Simulation summary

We ran GFN1-xTB (tight binding) on hexagonal BN (under uniaxial strain of +0.5% in the [11-20] direction) and found that its V/N is 9.3 A^3/atom. Experiment gives unstrained BN (P63/mmc) a volume of 9.04 Å³/atom (diffraction).

When Ta2MoSe4Te2 (space group P3m1) (-1.2% uniaxial strain along [11-20]) is calculated with rVV10, the V/N is 24.5 A^3/atom.

When the Ca-Cd-Ni compound Ca2CdNi2 (space group Immm) is calculated with vdW-DF-cx, the V/N is 20.1 A^3/atom.

We ran PET-OMat-S (machine-learned potential) on the Pt-Cu compound Pt3Cu2 (space group R-3m) and found that its V/N is 14.3 A^3/atom.